Compound, Symmetry, Case, Method, Volume [Å³/atom], experimental value
monoclinic tungstia, P21/c, at 5 gigapascals, HISS+SOC, 12.2, WO3 (P21/c) at ambient pressure: volume = 13.22 Å³/atom (diffraction)
BaPtZnIn, R3m, -0.75% uniaxial strain along [0001], PET-OMAD-S (machine-learned potential), 25.6, -